Computed values

(01-13) BaLa2GeTe2 surface [P-3m1]; DFT (r2SCAN); surface energy per unit area 0.56 J/m^2
La2InN3 [C2/c]; r2SCANh; calculated E_gap 2.67 eV
In3Ga3TeSe5Cl6 [P-1]; hybrid DFT (HSE06); volume per atom 30.8 Å^3/atom
stannite Ag2CdGeSe4; hybrid DFT (HSE06); calculated smallest valence-to-conduction band separation at the same k-point 0.85 eV
Mg4TlPb3 [Im-3m]; r2SCAN, for the best-conducting or the mean polarisation (remark: above a zero of ε1 at 2.40 eV that is too damped to count); lowest plasmon excitation energy (polarization-averaged or polarized along the best-conducting direction) 11.40 eV
LiSbS2 [R-3m], wavelength: 248; hybrid DFT (HSE06); refractive index n at 248 nm from the HSE06 band structure 2.95; Δn at 248 nm (HSE06 bands) 0.885
(C2H6)(CH4)(HCl)2(PCl2F) [P1]; r2SCAN+rVV10; heat of formation -0.53 eV per atom
CoHfTe [F-43m]; G₀W₀@r2SCAN; G0W0 electron lifetime at 2 eV 3.6 fs; mean free path for inelastic scattering of 2 eV electrons at the G0W0 level 1.4 nm; mean free path for inelastic scattering of 5 eV electrons at the G0W0 level 0.8 nm; G0W0 hole lifetime at 2 eV 12.6 fs; G0W0 hole inelastic mean free path at 2 eV 1.9 nm
AgNO3 [R3c]; r2SCAN+rVV10; volume per atom 12.0 Å^3/atom; vs experiment: AgNO3 (Pbca): volume = 12.97 Å³/atom (diffraction)
(001) MgMnGe surface [P4/nmm]; DFT (r2SCAN); work function φ 3.46 eV
schafarzikite-type MgSb2O4; hybrid DFT (HSE06); calculated E_gap 3.42 eV
OsAsSe [P21/c]; r2SCAN+rVV10; heat of formation -0.35 eV per atom